DFT results

C15 ScAl2 (Fd-3m) was studied in DFT (PBEsol), where its a equals 7.530 Å, its density equals 3.077 g cm⁻³, its avg. NN distance r$_{NN}$ equals 2.816 Å, its minimum first-shell distance around Sc equals 3.122 Å and its longest Sc bond length in the first coordination shell equals 3.261 Å. When it is measured, a = 7.58 Å (powder XRD) and the density is 3.017 g/cm³ (X-ray density).

Within PBE+U, orthorhombic CrLi$_{3}$Rb$_{2}$O$_{4}$ (Ibam) is found to have an a of 4.977 Å, a lattice parameter b of 10.23 Å and a lattice constant c of 11.38 Å.